Computed values

LuSi2NbO8 (space group I-4m2) was studied in PBE, where its volume equals 11 Å³ per atom. In2Ga3AlP6 (space group C2) was studied in LDA, where its formation energy equals -0.4 eV per atom. iron(001) surface (space group Im-3m) (13.8 Å film) was studied in LDA (remark: doubtful), where its spin polarisation near the Fermi level equals 3.27 %. A two-dimensional crystal of ordered GaTe0.5Se0.5 (space group R3m) (3 layers) was studied in r²SCAN, where its calculated band gap equals 0.9 eV. As measured, GaTe0.5Se0.5 (alloy, monoclinic, C2/m) has a band gap of 1.8 eV (nanostructure, photoluminescence).